Simulation summary

Compound; Symmetry; System; expt.; Functional; Remark; Electron affinity [eV]
LiGaS2 (lithium gallium sulfide); Pna2_1; (010) slab, slab thickness = 11.8 Å; -; optB88-vdW; -; 3.77
CsNa3O2; C2/m; (100) surface, 20.1 Å film; -; DFT (PBEsol); -; 1.49
WSSe; R3m; sheet, 4 layers; -; MS2; doubtful; 5.74
ZnHgTe2; R3m; (11-20) surface, 6.8 Å film; -; r2SCAN+rVV10; -; 4.06
Ga5NP3As; Imm2; (100) surface, 3.8 Å film; -; DFT (r2SCAN); -; 4.29
WTe2 (tungsten telluride); -; Mo-for-W substitution (Mo_{W}) in a sheet, substituted fraction x = 1/12; -; DFT (PBE); -; 3.63
zinc-blende cadmium selenide(110); -; slab thickness = 17.2 Å; CdSe (P63mc): electron affinity 4.95 eV (approximate value); BLYP+D3(BJ); -; 4.35
ordered InP0.5Sb0.5(11-20); R3m; slab thickness = 4.4 Å; -; PW91; -; 3.51
YLuCl6; C2; sheet, 3 layers; -; HSE06@PBE; -; 2.81
PbSnO2; P21/m; sheet, 2 layers; -; DFT-LDA; -; 3.03
α-germanium monoselenide; Pnma; nanosheet, 2L; GeSe (Pnma): electron affinity 4.27 eV (ionisation energy less the band gap); DFT-LDA; -; 3.80
Ge3Si; P3m1; (11-20) surface, 8.0 Å film, hydrogen-capped; -; DFT (PBE); -; 3.35
GaP (gallium(III) phosphide); -; (110) slab, slab thickness = 9.6 Å; electron affinity 3.74 eV ((110) face, photoemission ionisation energy less the band gap); HSE06@PBE; -; 4.17
ZrSSe; -; nanosheet; -; DFT (PBEsol); -; 5.37
Li4CdP2(11-20); R-3m; slab thickness = 8.7 Å; -; DFT (PBE); -; 3.18
SnBiSbTe4; R3m; nanosheet, 2L; -; r2SCAN+rVV10; doubtful; 4.39
AlOCl (aluminium oxychloride); Pmmn; nanosheet, 1 monolayer; -; r2SCAN+D4; -; 1.26
chalcopyrite MgSiN2; I-42d; (110) surface, 8.2 Å film; -; PW91; -; 2.84
ordered AlP0.5As0.5(11-20); R3m; slab thickness = 7.9 Å; -; DFT (r2SCAN); -; 4.29
In2Ga2SSe3; Cm; nanosheet, 1 monolayer; -; DFT (r2SCAN); doubtful; 4.26
argutite (germania); -; (001) slab, slab thickness = 10.2 Å; -; PBE+D3(BJ); -; 6.50
ordered Ga0.75Al0.25As(11-20); P3m1; slab thickness = 8.1 Å; -; DFT (PBEsol); -; 3.77
ZnSe (zinc(II) selenide); -; (110) slab, slab thickness = 12.0 Å; electron affinity 4.12 eV ((110) face, photoemission ionisation energy minus band gap); revPBE+D3(BJ); -; 3.66
InAlPSb(11-20); R3m; slab thickness = 4.2 Å; -; RPBE; -; 3.33
Sr2ZrTiO6(100); I4/m; slab thickness = 8.5 Å; -; DFT (r2SCAN); -; 2.90
ferruccite (NaBF4); Cmcm; (001) surface, 13.8 Å film; -; HSE06@PBE; -; 1.03
CsCl (cesium chloride); -; thin film exposing the (110) face, with a thickness of about 8 Å; -; PBE0@PBE; -; 0.49
HfSSe; -; nanosheet; -; HSE06@PBE; -; 4.59
Bi2Sb2Se3Te3; Pm; nanosheet, 2L; -; PBE+D3(BJ); doubtful; 4.69
Janus SnSSe; -; nanosheet, 1 monolayer; -; r2SCAN+rVV10; doubtful; 5.36
2H-silicon carbide(10-10); P6_3mc; 10.6 Å film with H-terminated surfaces; -; DFT-LDA; -; 2.55
Na2CuInP2; P-4m2; (001) surface, 21.3 Å film; -; DFT (PBE); -; 2.16